Formula & Symmetry & System & lab value & Functional & Remark & Theoretical energy gap [eV] \\
\hline
rutile SnO2 & P42/mnm & +3% biaxial strain in the (100) plane & SnO2 (P42/mnm): band gap 3.5 eV (n-type electrode) & HSE06 & - & 2.55 \\
C14H18Br2At2N2 & P-1 & at 4.5 GPa & - & r²SCAN0 & - & 3.83 \\
Sr4Zr3O10 & I4/mmm & +3% uniaxial strain along [100] & - & SCAN & - & 3.69 \\
monoclinic Ca3La6BC2Ga3 & C2/m & - & - & PBEsol & - & 0.00 \\
orthorhombic Ni2PdCu6Sn3 & Imm2 & pressure: 20 GPa & - & mBEEF & - & 0.00 \\
orthorhombic SrYMg4Pt2 & Amm2 & - & - & WC & - & 0.00 \\
tetragonal Cu2BiAlSe4 & I-42m & - & - & PBEsol & - & 0.23 \\
orthorhombic Si2CN4 & Aea2 & - & - & HSE06 & - & 5.78 \\
Mg & Im-3m & - & Mg (hex, P63/mmc): band gap 0 eV (a metal, no gap) & PBEsol+D3(BJ) & - & 0.00 \\
rhombohedral Na3ScCl6 & R-3 & using the Na3LuCl6 cell parameters & - & DD-RSH-CAM & - & 8.35 \\
TiNbCo6 & Fm-3m & - & - & r²SCAN & - & 0.00 \\
Ca4SiGeO8 & Cmmm & - & - & B3LYP & - & 6.22 \\
orthorhombic Fe5SbAs3 & Imm2 & +6.75% [001]/[100] shear strain & - & HSE06 & - & 0.00 \\
trigonal Cs2FeF6 & P-3m1 & (10-10)-layered antiferromagnetic order & - & PBEsol & - & 0.00 \\
AgAlS2 & P3m1 & -0.5% uniaxial strain along [11-20] & AgAlS2 (I-42d): band gap 3.19 eV (the energy of the direct band-edge exciton, at 300 K, by thermoreflectance spectroscopy, on a single crystal) & B3PW91 & - & 3.11 \\
monoclinic C3H6MoN2O6 & P21/m & pressure: 4.5 GPa & - & HSE06 & - & 3.80 \\
hexagonal iron germanide & P6/mmm & uniaxial [0001] strain of +3%, laterally clamped & unstrained FeGe (hexagonal kagome (CoSn type), P6/mmm): band gap 0 eV (metallic, no gap) & r²SCAN & - & 0.00 \\
TiTa4Cr5 & P4/mmm & - & - & PBEsol+SOC & - & 0.00 \\
monoclinic PbC2O4 (lead oxalate) & C2/c & - & - & r²SCAN+rVV10 & - & 3.13 \\
PdCN2 & P63/mmc & - & - & HSE06 & doubtful: a missing or small moment may come from starting with too little spin, or none & 0.00 \\
tetragonal Mo2Co & I4/mcm & - & - & HSE12+SOC & - & 0.00 \\
V6PdPt & Pm-3 & on the lattice of Ta6PdPt & - & OFR2 & - & 0.00 \\
triclinic C5H10N2NiO8 & P-1 & - & - & r²SCAN+rVV10+SOC & - & 3.13 \\
Ti8Pb & I4/mmm & - & - & HSE06 & - & 0.00 \\
orthorhombic Cu2SnTe3 & Imm2 & - & - & HISS & doubtful & 0.53 \\
monoclinic Y4SnSbS2 & P2/m & - & - & HSE06 & - & 0.00 \\
orthorhombic Pb2CdS2Se & Immm & - & - & HSE06 & - & 1.00 \\
tetragonal Ca4Au3Sb & I4/mmm & - & - & HSE06 & - & 0.00 \\
tetragonal Sc3Ag2In & P4/mmm & - & - & HSE06 & - & 0.00 \\
rhombohedral Ni2Cu4Al & R3m & -2.4% biaxial strain parallel to (0001) & - & r²SCAN & - & 0.00 \\
orthorhombic YScTi2V2Ir4 & C222 & -4.5% biaxial strain parallel to (001) & - & HSE06 & - & 0.00 \\
L12 Fe3Ge & - & under biaxial strain of +3% in the (001) plane, other dimensions fixed & - & PBEsol & - & 0.00 \\